Simulation summary

As measured, unstrained AlCeGe (LaPtSi-type tetragonal, I41md) has a = 4.292, c = 14.75 Å (single crystal, 250 K, single-crystal x-ray diffraction). We ran DFT-PBEsol on AlCeGe (I4₁md) (-1.5% uniaxial strain along [100]) and found that its length of lattice vector c is 14.78 Å, its mass density is 6.182 g/cm3, its average nearest-neighbor distance is 2.685 Å, its minimum distance from Al to its nearest neighbors is 2.429 Å, its longest Al–neighbour distance in the first coordination sphere is 2.442 Å and its mean strain normal to the load axis is 0.475 %. When LaO₆Sc₂Y (P4/mmm) is calculated with DFT-PBEsol, the cell length a is 4.002 Å, the length of lattice vector c is 8.000 Å, the mass density is 5.362 g/cm3 and the average nearest-neighbor distance is 2.158 Å.